Compound & Space group & Case & Theory & Remark & Result & lab value \\
\hline
Ni3Si & Pm-3m & - & r2SCAN+rVV10 & - & DOS near E$_{F}$ (about ±0.2 eV) 0.543 states/eV per atom; mean Fermi velocity ⟨v$_{F}$⟩ 1.567 10⁵ m/s; modulus of rigidity (Hill average) 120.5 GPa; E$_{Hill}$ 310.0 GPa; second-order elastic constant C$_{11}$ 354.7 GPa; second-order elastic constant C$_{12}$ 185.5 GPa & Young's modulus = 139.3 GPa \\
tantalum pentoxide & Pmm2, no. 25 & under uniaxial strain of -1% in the [100] direction & MACE-MPA-0 (machine-learned potential) & doubtful & strain-induced change in total energy 2.580 meV per atom; uniaxial stress (tension positive) -5.910 GPa & - \\
Ga$_{3}$P$_{2}$As & Cm, no. 8 & ordered variant in Imm2 & GFN1-xTB (tight binding) & - & cell volume per atom 22.9 Å^3/atom & - \\
VTa$_{3}$C$_{4}$ & Pm-3m, no. 221 & at the lattice parameters of Hf$_{3}$VC$_{4}$ & GGA-PBEsol & - & isotropic aggregate V$_{S}$ 4.009 km/s; Debye temperature derived from elastic moduli 581.7 K & - \\
Zn$_{3}$CaS$_{3}$Se & P3m1, no. 156 & - & PET-OMat-S (machine-learned potential) & - & ΔH$_{f}$ -1.00 eV per atom & - \\
CSi$_{7}$ & R3, no. 146 & (0001)-plane biaxial strain: -0.8% & Tersoff (force field) & - & strain-induced change in total energy 1.205 meV per atom; average of the two in-plane principal stresses (tension taken as positive) -1.556 GPa & - \\
27R-silicon carbide & - & under uniaxial strain of +1% in the [1-100] direction & GGA-PBEsol & - & strain-induced change in total energy 1.470 meV per atom; uniaxial stress (tension positive) 4.608 GPa & - \\
Zn$_{2}$CdO$_{3}$ & Cm, no. 8 & under uniaxial strain of +3% in the [100] direction & GLLB-SC & - & calculated E$_{gap}$ 1.48 eV & - \\
cadmium titanate & R-3, no. 148 & at the lattice parameters of MgTiO$_{3}$ & GGA-PBE & - & calculated smallest direct gap 3.403 eV & CdTiO3 (R-3): band gap = 3.98 eV (film, 125.07 nm, UV-Vis transmission) \\
MnCdO$_{2}$ & P3m1, no. 156 & at the lattice parameters of CdZnO$_{2}$ & LDA & - & net spin moment 1.22 μ_B/atom & - \\
GeCSi$_{6}$ & Cm, no. 8 & - & PET-MAD-S 1.6 (machine-learned potential) & - & cell volume per atom 18.1 Å^3/atom & - \\
ordered CuAl$_{0.5}$Ga$_{0.5}$O$_{2}$ & P-3m1, no. 164 & (10-10)-plane biaxial strain: -2.4% & GW (G₀W₀@PBE) & - & calculated E$_{gap}$ 2.62 eV & unstrained CuAl0.5Ga0.5O2 (alloy, R-3m): band gap = 2.84 eV (optical absorption) \\